[PBEsol] CaCoSb2 (space group P4/nmm): magnetization M = 0.15 μB/atom
[revTPSS] VTi4C2N3 (space group R3m, No. 160): power reflection coefficient at 589 nm = 41.85 %, 589 nm refractive index = 2.150, Im(ñ) at 589 nm = 2.206, 193 nm refractive index = 2.041, Im(ñ) at 193 nm = 2.194
[r²SCAN] Fe2TlTe3 (space group Cmcm), spins up-up-down-down (remark: doubtful): energy relative to the FM-initialized state = -61.73 meV per Fe atom
[r²SCAN] Fe2HfYCGe2 (space group Cm, No. 8), under 2.5 GPa pressure: volume = 14.6 Å³ per atom
[r²SCAN] LaBaN (space group P4/nmm, No. 129): ρ_calc = 4.987 g/cm^3, mean nearest-neighbour distance = 2.903 angstrom, a-axis length = 4.622 angstrom, c = 9.048 angstrom, average nearest-neighbor distance at the 4-coordinate N site = 2.456 angstrom
[HSE06] Pd7Co (space group Fm-3m, No. 225): incompressibility = 168 GPa
[HSE06] Mn2Ti3AlS8 (space group R-3m): magnetization M = 0.50 μB/atom
[HSE06] EuOBr (space group R-3m, No. 166): magnetization M = 2.00 μB/atom
[OFR2] LaOs2Cd2C (space group P4/mmm): average DOS within approximately ±0.2 eV of the Fermi level = 0.636 states/eV per atom
[PET-OMat-S (machine-learned potential)] Zr6CrSb2 (space group P-62m): incompressibility = 103 GPa
[HSE06+D3] C4H6I2N2Zn (space group Cmcm), at 8 GPa: a-axis length = 7.719 angstrom, unit-cell parameter b = 9.763 angstrom, c = 9.816 angstrom, ρ_calc = 3.603 g/cm^3, mean nearest-neighbour distance = 1.342 angstrom, shortest N–neighbor distance in the first coordination shell = 1.146 angstrom; vs measured: C4H6I2N2Zn (Cmcm): a = 8.705, b = 11.391, c = 10.512 Å (220 K, diffraction, on the paper's own axes)
[PBEsol] InGa3Al4As8 (space group C2), at 3 GPa: hole eff. mass (directional harmonic avg.) = 0.173 m0
[r²SCAN] Ni4PdAuFe2 (space group P4/mmm, No. 123): volume = 12.4 Å³ per atom
[EAM (force field)] NiPdCo4 (space group Amm2, No. 38): GH = 56.37 GPa, polycrystalline Young's modulus (Hill) = 152.7 GPa, Poisson's ratio νH in the Hill approximation = 0.354, polycrystalline longitudinal sound velocity = 5.161 km s⁻¹, transverse elastic wave velocity in the polycrystal = 2.451 km s⁻¹, Debye temperature from elastic constants = 360.3 K
[r²SCAN] CoRu3NbTi3 (space group P4mm, No. 99): ρ_calc = 8.569 g/cm^3, mean nearest-neighbour distance = 2.644 angstrom, a-axis length = 3.065 angstrom, c = 12.35 angstrom, average nearest-neighbor distance at the 14-coordinate Nb site = 2.864 angstrom
[mBEEF] Pd8Ta (space group I4/mmm, No. 139): volume = 14.8 Å³ per atom
[PBEsol] LiAs3O8 (space group C2/m), +1.5% biaxial strain in the (001) plane: electron effective mass m* = 0.51 m0
[PBEsol] TaBiBa2O6 (space group Pmm2, No. 25), -1% uniaxial strain parallel to [010]: volume = 17.3 Å³ per atom
[r²SCAN] InZnEu (space group Imm2, No. 44), ε_biax = +1.6% in the (001) plane: magnetization M = 2.39 μB/atom; vs measured: unstrained InZnEu (alloy, Imma): saturation moment per atom = 2.333 μB (in a saturating field, 5 K, magnetisation)
[r²SCAN] Hg2ZrSb (space group I-4m2, No. 119), ε_biax = -0.8% in the (001) plane: average DOS within approximately ±0.2 eV of the Fermi level = 0.482 states/eV per atom, average Fermi velocity = 4.621 10⁵ m/s, energy relative to the unstrained structure = 1.242 meV atom⁻¹, average in-plane stress (tensile positive) = -1.223 GPa
[TASK] SiSe2 (space group Ibam), at 6 GPa: median of the optical transition energies = 7.295 eV
[HSE06] BaAs (space group P-6m2, No. 187), cell parameters taken from BaSb: theoretical direct band gap = 1.065 eV
[PBEsol] Sn2IrCd (space group Cmcm, No. 63): average DOS within approximately ±0.2 eV of the Fermi level = 0.344 states/eV per atom
[SevenNet-l3i5+D3(BJ) (machine-learned potential)] BaSbSe2F (space group P21/c, No. 14): E_form = -1.76 eV/atom
[r2SCAN+rVV10] WNbTa2Se8 (space group Pmm2, No. 25), ε_biax = +3% in the (010) plane: a-axis length = 3.522 angstrom, unit-cell parameter b = 12.89 angstrom, c = 6.121 angstrom, ρ_calc = 7.593 g/cm^3, mean nearest-neighbour distance = 2.592 angstrom, shortest Ta–neighbor distance in the first coordination shell = 2.584 angstrom
[PBEsol] KIF6 (space group R-3m): volume = 18.3 Å³ per atom
[mBEEF] Sc4Au3Cu (space group P4/mmm), -0.75% biaxial strain in the (001) plane: theoretical band gap = 0.00 eV
[PET-MAD-S 1.6 (machine-learned potential)] HgS (space group P63/mmc, No. 194) (remark: doubtful: it includes the strain energy of another functional's geometry): E_form = 0.00 eV/atom; vs measured: HgS (cinnabar, P3121): formation enthalpy = -13.9 kcal/mol (298 K)
[r²SCAN] CuSiF6 (space group R-3, No. 148): a-axis length = 4.814 angstrom, c = 12.90 angstrom, ρ_calc = 3.957 g/cm^3, mean nearest-neighbour distance = 1.736 angstrom
[PBEsol] TaCs3O4 (space group I-42m, No. 121): lowest optical-branch frequency at the BZ center (negative for an imaginary mode) = 35.98 cm^-1
[GAM] chalcopyrite CuInSe2 (space group I-42d): E_form = -0.32 eV/atom; vs measured: formation enthalpy = -200 kJ/mol
[PET-OMAD-S (machine-learned potential)] MgPd6Al (space group P4/mmm): incompressibility = 154 GPa